Simulation summary

PBE+D3(BJ) run on ordered W0.5Mo0.5SSe (P-6m2), neutral interstitial Se (Se_i), 24 atoms per supercell, pure elements as reference finished: energy of formation = 3.7 eV
GGA-PBEsol run on In5P2AsSb2 (R3m), (11-20) surface, 8.7 Å film finished: electron affinity (EA) = 4.0 eV
r²SCAN run on SnGe2SeTe2 (P3m1), (11-20) surface, 4.2 Å film finished: ionization potential (IP) = 5.0 eV
GGA-PBE run on PbMnCl2I2 (P2/m), sheet, layer number N = 1 finished: largest local magnetic moment (spin contribution) = 4.382 Bohr magnetons
DFT-LDA run on chalcopyrite CdGeAs2 (I-42d), Sn substituting for As, 1 in 16 finished: theoretical energy of the lowest unoccupied state relative to the highest occupied state = 0.000 eV
GGA-PBE run on ordered Al2P0.5Sb0.5Bi (P3m1), (11-20)-oriented surface, 8.7 Å thick film finished: average nearest-neighbor distance = 2.586 Å, distance between the top and bottom atomic planes of the slab = 7.500 Å, minimum distance between any two atoms = 2.312 Å
HSE run on BaBiO2Cl (Cmcm), (100)-oriented surface, 8.7 Å thick film finished: theoretical E_g^dir = 2.490 eV [lab value: bulk BaBiO2Cl (Cmcm): band gap 3.71 eV (powder, UV-vis diffuse reflectance)]
DFT-LDA run on CaBrCl (P2/m) finished: mean atomic volume = 28 Å^3/atom
PET-MAD-S 1.6 (machine-learned potential) run on orthorhombic RuB2, (100)-oriented surface, 5.7 Å thick film finished: surface formation energy = 2.9 J/m2
GGA-PBE run on CoWP (cobalt tungsten phosphide) (Pnma), (010)-oriented surface, 5.6 Å thick film finished: electron work function = 4.8 eV
r²SCAN run on LaSO (Cmce), (110)-oriented surface, 8.0 Å thick film finished: average nearest-neighbor distance = 2.200 Å, distance between the top and bottom atomic planes of the slab = 7.213 Å, minimum distance between any two atoms = 2.095 Å
GGA-PBE run on ordered NaReAs0.5P0.5 (P4mm), neutral vacancy on the Na sublattice (VNa) (next to 1 As, 4 Na, 4 P and 4 Re), 24-atom simulation cell, +3% equibiaxial strain parallel to (001) finished: average outward displacement of the defect's nearest neighbors = -0.040 Å, largest atomic shift in the host crystal = 0.103 Å
DFT-LDA run on ordered Sn0.25Si0.75 (Pmma), Ga substituting for Sn (GaSn), dopant: Ga, 12.5% finished: electronic DOS in a window of about ±0.4 eV centered on the Fermi energy = 0.109 states/eV per atom
GGA-PBEsol run on chalcopyrite LiInTe2, (110)-oriented surface, 9.2 Å thick film finished: theoretical electronic band gap = 1.6 eV [lab value: bulk LiInTe2 (chalcopyrite, I-42d): band gap 1.46 eV]
GGA-PBE run on Sr2CoH6 (strontium cobalt hydride) (Fm-3m) finished: mean atomic volume = 11 Å^3/atom
PW91 run on beta-Si3N4, (0001)-oriented surface, 5.8 Å thick film finished: ionization potential (IP) = 6.2 eV